First-principles data

Task: estimate the GFN1-xTB (tight binding) result for Mo1 S3 Se1 W1 (space group P3m1, no. 156) (ε<sub>biax</sub> = +1.5% in the (0001) plane).
Answer: calculated minimum direct band gap 1.418 eV

As measured, unstrained Ge1 Na2 S4 Sr1 (R3c) has a band gap of 3.8 eV (powder, optical absorption edge).
Task: estimate the GW (G0W0 from PBE) result for Ge1 Na2 S4 Sr1 (space group I-42m, no. 121) (+3% strain applied along the [001] axis).
Answer: calculated minimum direct band gap 4.207 eV

Task: estimate the B3LYP result for Sb2SSeTe (space group R3m) (remark: doubtful: the step to a band edge, which was taken from another method's bands, may not hold here).
Answer: calculated minimum direct band gap 1.048 eV

Q: What does GW (G0W0 from PBE) give for O1 Ru1 S1 (space group Pmn2<sub>1</sub>, no. 31)?
A: The calculated minimum direct band gap is 2.075 eV.

Q: What does HSE06@PBE give for InGaAlAs3 (space group Imm2)?
A: The calculated minimum direct band gap is 1.209 eV.

Q: What does DFT-PBEsol give for Mo1 O6 W1 (space group P6/mmm, no. 191)?
A: The calculated minimum direct band gap is 0.200 eV.

Measurements on unstrained SiC (3C, F-43m) find a smallest direct gap of 6.0 eV (298 K).
Q: What does PBE0@PBE give for β-silicon carbide ((111) plane strained biaxially by +3%, remaining dimensions unchanged)?
A: The calculated minimum direct band gap is 6.110 eV.

Task: estimate the DFT (LDA) result for Hf2 La1 Na1 O6 (space group I-42m, no. 121).
Answer: calculated minimum direct band gap 4.008 eV

Task: estimate the GLLB-SC result for Mo2SeTe3 (space group P3m1) (+1.6% uniaxial strain along [0001]).
Answer: calculated minimum direct band gap 1.159 eV

Q: What does HSEsol give for Al1 As5 In4 (space group Cm, no. 8)?
A: The calculated minimum direct band gap is 0.769 eV.

Q: What does DFT-HSE06 give for Ge5 P8 Si1 (space group Pm, no. 6)?
A: The calculated minimum direct band gap is 0.476 eV.

Task: estimate the DFT (LDA) result for Ba2 F12 Ta1 Y1 (space group C222, no. 21) (-1% strain applied along the [010] axis).
Answer: calculated minimum direct band gap 4.454 eV